Compound & Space group & Case & Theory & Remark & Aggregate compressional wave velocity V$_{P}$ [km/s] & Shear sound speed (polycrystalline) [km/s] & Debye temperature from elastic constants [K] & lab value \\
\hline
Ti4Nb4Ta4CoCu3 & P-43m & - & MACE-MPA-0 (machine-learned potential) & - & 4.668 & 2.098 & 278.2 & - \\
Ir-Rh-Co-Ni compound Ir$_{2}$RhCo$_{4}$Ni & P4/mmm, no. 123 & - & PBEsol & - & 5.667 & 3.314 & 482.6 & - \\
rock-salt InN & - & under an applied pressure of 1 GPa & MACE-MPA-0 (machine-learned potential) & - & 6.068 & 3.408 & 481.9 & InN (wurtzite, P63mc) at ambient pressure: Debye temperature = 660 K (calorimetric, calorimetry) \\
niobium chromium carbide (NbCr$_{3}$C$_{4}$) & Pm$\bar{3}$m, no. 221 & - & PET-OMat-S (machine-learned potential) & - & 7.186 & 4.254 & 661.0 & - \\
fcc Ni & - & - & MACE-MPA-0 (machine-learned potential) & - & 6.195 & 3.261 & 489.3 & longitudinal speed of sound = 6.04 km/s (polycrystal, 295 K), transverse speed of sound = 2929 m/s (293 K, unmagnetized, soft), Debye temperature = 450 K (low-temperature value) \\
Sr$_{2}$NF & Fd$\bar{3}$m, no. 227 & - & SevenNet-l3i5+D3(BJ) (machine-learned potential) & - & 4.745 & 2.755 & 343.0 & - \\
niobium oxide (NbO$_{2}$) & Fm$\bar{3}$m, no. 225 & - & r2SCAN & - & 7.521 & 3.259 & 504.8 & NbO2 (tetragonal, I41/a): longitudinal speed of sound = 7.832 km/s (296 K, Hill average from single-crystal constants, ultrasonic pulse), transverse speed of sound = 4.041 km/s (296 K, Hill average from single-crystal constants, ultrasonic pulse), Debye temperature = 597.1 K (298 K, from elastic constants, Hill average from single-crystal constants, ultrasonic pulse) \\
Al$_{3}$SiCP$_{2}$N & P1, no. 1 & - & MACE-MPA-0 (machine-learned potential) & - & 8.069 & 4.347 & 586.0 & - \\
Lu2Ni2O7 & Fd-3m & - & PET-OMAD-S (machine-learned potential) & - & 6.820 & 3.458 & 532.2 & - \\
LuFeZn4 & F-43m & - & PET-OMat-S (machine-learned potential) & - & 4.208 & 2.367 & 314.6 & - \\
Sc2Zr2O7 & Fd-3m & - & SevenNet-l3i5 (machine-learned potential) & - & 7.366 & 3.892 & 559.0 & - \\
Ce-Ni compound CeNi & Pm$\bar{3}$m, no. 221 & - & r2SCAN & - & 3.359 & 0.902 & 114.0 & - \\
YTaN2O & Ima2 & - & r2SCAN & - & 6.522 & 3.513 & 504.1 & - \\
Sc-Ir-Cd compound ScIr$_{2}$Cd & Fm$\bar{3}$m, no. 225 & - & PET-OMat-S (machine-learned potential) & - & 4.058 & 1.831 & 239.3 & - \\
Sc-Ru-Ni compound Sc$_{2}$RuNi & Fm$\bar{3}$m, no. 225 & - & PET-OMat-S (machine-learned potential) & - & 5.473 & 2.836 & 373.4 & - \\
Ba$_{4}$AsSe$_{3}$ & Pm$\bar{3}$m, no. 221 & - & PET-MAD-S 1.6 (machine-learned potential) & - & 3.794 & 2.191 & 217.8 & - \\
Pt-Pd-Ni compound Pt$_{2}$Pd$_{3}$Ni$_{3}$ & Pmmm, no. 47 & lattice parameters set to Fe$_{2}$Pd$_{3}$Ni$_{3}$ values & PBEsol & - & 5.562 & 2.691 & 389.3 & - \\
L12 Pd$_{3}$Sn & - & - & PBEsol & - & 4.822 & 2.415 & 322.1 & - \\
molybdenum copper sulfide (MoCu$_{3}$S$_{4}$) & P$\bar{4}$3m, no. 215 & lattice parameters set to MoCu$_{3}$Se$_{4}$ values & PET-OMat-S (machine-learned potential) & - & 3.642 & 2.316 & 270.7 & - \\
potassium lithium tantalum oxide (KLi$_{3}$Ta$_{4}$O$_{12}$) & Im$\bar{3}$, no. 204 & - & SevenNet-l3i5 (machine-learned potential) & - & 5.997 & 3.730 & 543.4 & - \\
Sr-Cu-Sn compound SrCu$_{4}$Sn & F$\bar{4}$3m, no. 216 & - & PET-OMAD-S (machine-learned potential) & - & 4.186 & 2.214 & 291.5 & - \\
indium vanadium fluoride (InVF$_{6}$) & Fm$\bar{3}$m, no. 225 & - & PET-OMat-S (machine-learned potential) & - & 6.471 & 3.394 & 440.9 & - \\
ordered Mg$_{0.25}$Zn$_{0.75}$Se & P$\bar{4}$3m, no. 215 & - & PET-MAD-S 1.6+D3(BJ) (machine-learned potential) & - & 4.433 & 2.337 & 272.8 & - \\
magnesium titanium oxide (Mg$_{6}$TiO$_{8}$) & Fm$\bar{3}$m, no. 225 & - & SevenNet-0 (machine-learned potential) & - & 8.110 & 4.622 & 701.3 & - \\
WSTe & F$\bar{4}$3m, no. 216 & - & SevenNet-0 (machine-learned potential) & - & 2.460 & 1.152 & 134.6 & - \\
nickel gold oxide (Ni$_{3}$AuO) & Pm$\bar{3}$m, no. 221 & - & PET-MAD-S 1.6 (machine-learned potential) & - & 5.031 & 2.317 & 346.9 & - \\
Tl6AlGaPtO8 & F-43m & - & MACE-MPA-0 (machine-learned potential) & - & 3.333 & 1.516 & 197.9 & - \\
half-Heusler HfPtPb & - & - & PET-OMAD-S (machine-learned potential) & - & 3.692 & 1.883 & 224.8 & - \\
Mg-Mn-Pt compound Mg$_{5}$MnPt$_{6}$ & Immm, no. 71 & - & r2SCAN & not the ground state & 4.357 & 2.328 & 311.4 & - \\
Ni7Pb & Fm-3m & - & PET-OMat-S (machine-learned potential) & - & 4.891 & 2.434 & 352.3 & - \\
yttrium copper oxide (YCuO$_{3}$) & Pm$\bar{3}$m, no. 221 & - & SevenNet-0 (machine-learned potential) & - & 6.959 & 3.650 & 549.2 & - \\
Ta-Nb-Co-Al compound TaNb$_{3}$Co$_{8}$Al$_{4}$ & Pm$\bar{3}$m, no. 221 & - & MACE-MPA-0 (machine-learned potential) & - & 6.057 & 2.821 & 402.7 & - \\